| formula | symmetry | experiment | functional | remark | result |
|---|---|---|---|---|---|
| GaAlB | #164 | - | r2SCAN | - | theoretical density 4.69 g/cm³; decomposition energy (negative if stable) 85 meV per atom; cohesive energy 4.15 eV/atom; density of states at the Fermi level 0.22 per eV per atom |
| BaSn(BO3)F | Pm | - | r²SCAN+rVV10 | - | enthalpy of formation -2.65 eV/atom |
| magnesium titanium trioxide perovskite | #62 | MgTiO3 (R-3): volume = 10.26 Å³/atom (diffraction) | r²SCAN+U | - | atomic volume 9.9 Å³ per atom |
| TbHgPb | #189 | - | r2SCAN | - | enthalpy of formation -0.39 eV/atom |
| Nb3P2Te2 | R-3m | - | r²SCAN+rVV10 | - | magnetization M 0.00 μB per atom |
| ZrBrCl2 | Cmcm | - | optB86b-vdW | - | enthalpy of formation -1.78 eV/atom |
| Be2Al7C | #164 | - | r2SCAN | - | atomic volume 13.6 Å³ per atom |
| yttrium triiodide | #148 | - | r²SCAN+D4 | - | magnetization M 0.00 μB per atom |
| LiSbP2Se6 | #148 | - | r²SCAN, of the electrons alone, at long wavelengths | - | real part of the refractive index 2.794; birefringence 0.798 |
| CsTlH | #166 | - | HSE06 | - | theoretical density 5.62 g/cm³ |
| Li8ZrO6 | #148 | density = 2.99 g/cm³ | r2SCAN | - | theoretical density 3.04 g/cm³; decomposition energy (negative if stable) -2 meV per atom; cohesive energy 4.74 eV/atom |
| Pd6In2B | Fm-3m | - | r²SCAN, from the optical spectrum | - | plasma frequency of the conduction electrons 4.29 eV |
| Li2HfN2 | #164 | - | HSE06 | - | theoretical electronic band gap 2.95 eV |
| Cs2ZnSiO4 | I-4 | - | r2SCAN | - | theoretical density 5.15 g/cm³; decomposition energy (negative if stable) 16 meV per atom; cohesive energy 4.64 eV/atom |
| ilmenite-type cobalt titanium trioxide | - | ordered moment = 3.08 μB (ilmenite, for Co, 1.5 K, neutron powder diffraction) | r²SCAN+U | - | largest site-resolved magnetic moment 2.59 μB; magnetization 0.00 T; energetic preference for ferromagnetism over the lowest-lying alternative ordering -3 meV per magnetic atom |
| Sr2CuSbI2 | R3m | - | r²SCAN+rVV10 with independent particles and HSE06's gap, where absorption reaches 1 per μm | by direct transitions alone, 0.58 eV above the indirect gap | absorption onset (α = 1 μm⁻¹) 2.04 eV |
| Nd3Bi7 | Cmmm | - | r²SCAN+rVV10 | - | enthalpy of formation -0.66 eV/atom |
| Li6Ba2Cd | #123 | - | r2SCAN | - | atomic volume 30.4 Å³ per atom |
| Li5SbS4 | Cmc21 | - | HSE06 | - | magnetization M 0.00 μB per atom |
| KLi2BN2 | #139 | - | r2SCAN | - | ion-clamped dielectric constant 3.32; wavenumber of the softest optical phonon 99 cm⁻¹; max. Gamma-point phonon frequency (incl. LO/TO splitting) 1794 cm⁻¹; 1/ε∞ − 1/ε_0 0.211 |
| aluminium monoxycarbide | #33 | - | r²SCAN, static, by perturbation theory | - | powder d_eff in the static limit 1.52 pm/V; directional maximum of static d_SHG for like polarizations 3.05 pm/V |
| YIr3BeSi | #187 | - | r2SCAN | - | magnetization M 0.00 μB per atom |
| Rb5Na7Lu4F24 | P1 | - | r2SCAN | without LO-TO splitting | highest Γ-point phonon frequency 524 cm⁻¹ |
| Cs2K2CdP2 | #166 | - | r²SCAN+rVV10 | - | theoretical density 3.07 g/cm³; decomposition energy (negative if stable) 8 meV per atom; cohesive energy 2.15 eV/atom |
| Ga3PTe3 | #20 | - | HSE06 | - | enthalpy of formation -0.41 eV/atom |
| Ba2NdSbO6 | #148 | - | r2SCAN | - | εs 22.2 |
| Al2SnI2 | #119 | - | r²SCAN+rVV10 | - | theoretical density 4.05 g/cm³; cohesive energy 3.03 eV/atom |
| Tl4OF2 | R-3m | - | r²SCAN+rVV10 | - | magnetization M 0.00 μB per atom |
| thorium nitride chloride | #129 | - | r²SCAN+rVV10 | or more | mh* along the heaviest direction 50 m₀ |
| K2CdCl2F2 | #139 | - | r2SCAN | - | magnetization M 0.00 μB per atom |
| Rb6OSe2 | P-3m1 | - | an optimally tuned hybrid with spin-orbit coupling | - | theoretical electronic band gap 3.58 eV |
| Li7BiO6 | #160 | - | r2SCAN | - | conduction-band effective mass 0.55 m₀ |